DFT results

1. Ta<sub>2</sub>O<sub>5</sub> in Pmm2: HSE06@PBE calculated direct band gap 4.415 eV; vs measured: Ta2O5 (Amm2): band gap = 4.0 eV (powder, diffuse reflectance)
2. Ba2ZrTiO6 in Fm-3m: HSE calculated direct band gap 3.758 eV
3. ordered AlAs<sub>0.25</sub>Sb<sub>0.75</sub> in P-4m2, on the lattice of Ga4AsSb3: revPBE calculated direct band gap 0.946 eV
4. ordered Hf<sub>0.5</sub>Zr<sub>0.5</sub>O<sub>2</sub> in P-3m1, +2.25% shear strain between [1-100] and [11-20]: GGA-PBE calculated direct band gap 4.276 eV